Benchmark for Na3Fe(NH3)(CN)5·7H2O (P-1)

Volume
- calculated, r²SCAN+rVV10: 9.61 Å³/atom
- lab: 10.20 Å³/atom (diffraction)